Calculated properties

Task: estimate the HSE06 result for wurtzite AlSb ((0001) biaxial strain, ε = -2.25%).
Answer: calculated direct gap Eg,dir 1.944 eV
Measurements on unstrained AlSb (phase not stated) find a smallest direct gap of 2.3 eV (0 K, at zone centre).

Q: What does MACE-MPA-0 (machine-learned potential) give for Sr3LaO4 (space group C2/m)?
A: The Voigt–Reuss–Hill shear modulus is 45.45 GPa, the Young's modulus (Voigt–Reuss–Hill average) is 112.0 GPa, the maximum phonon frequency at Γ (simulation cell) is 300.8 cm^-1, the Hill-averaged Poisson ratio is 0.232, the speed of sound (longitudinal, polycrystalline) is 4.947 km s⁻¹ and the speed of sound (shear waves, polycrystal) is 2.921 km s⁻¹.

Q: What does r2SCAN give for α-PbO2-type GeO2 (space group Pbcn)?
A: The cell volume per atom is 9.1 Å^3/atom.
As measured, GeO2 (P42/mnm) has a volume of 9.26 Å³/atom (diffraction).

Q: What does LDA give for Cs2AuCl (space group Fm-3m)?
A: The formation energy is -1.17 eV per atom.

Q: What does SevenNet-l3i5 (machine-learned potential) give for Ti6ReMoNi4 (space group I4/mmm)?
A: The maximum phonon frequency at Γ (simulation cell) is 246.6 cm^-1.

Task: estimate the r2SCAN result for BaCaOSe (space group P6_3mc) (lattice parameters set to BaCaOS values).
Answer: static dielectric constant 8.8

Q: What does SCAN give for HfScTa2Ga2 (space group Imma) (remark: doubtful: it includes the strain energy of another functional's geometry)?
A: The formation energy is -0.42 eV per atom.

Task: estimate the PBEsol result for BeHgZn2S4 (space group I-42m).
Answer: formation energy -0.73 eV per atom

Q: What does optB86b-vdW+U give for Ba2VO4 (space group I4/mmm) ((100) biaxial strain, ε = +3%)?
A: The magnetization M is 0.14 μB/atom.

Task: estimate the r2SCAN result for Ga7P5Sb2 (space group R3m).
Answer: cell volume per atom 22.6 Å^3/atom

Task: estimate the MACE-MPA-0 (machine-learned potential) result for MgLaScZrO (space group Pmmm) (remark: doubtful: the cell and its end members may not have kept one structure).
Answer: enthalpy of mixing ΔH_mix from the P4/mmm end members MgSc2ZrO and MgLa2ZrO 40.28 meV per atom

Task: estimate the RS-DDH result for CsNaZn2P2 (space group P-3m1).
Answer: calculated VBM–CBM gap 1.28 eV

Task: estimate the PBEsol result for BaSrAuAs (space group F-43m) (remark: without LO-TO splitting).
Answer: highest Γ-point phonon frequency 114 cm^-1

Task: estimate the SCAN+rVV10 result for LiYTe2 (space group P-3m1).
Answer: formation energy -1.48 eV per atom

Q: What does HISS give for Co2N (space group Pnnm) (remark: doubtful: it relaxed to a cell whose proportions differ from the given one's by over 8%)?
A: The cell volume per atom is 8.7 Å^3/atom.
Experimentally, it has a volume of 9.52 Å³/atom (diffraction).

Q: What does HSE06 give for Cs3NaS (space group Pm-3m) (lattice parameters set to Cs3NaSe values)?
A: The mean nearest-neighbor separation is 3.822 Å and the ⟨d⟩ from the S site to its 6 NNs is 3.529 Å.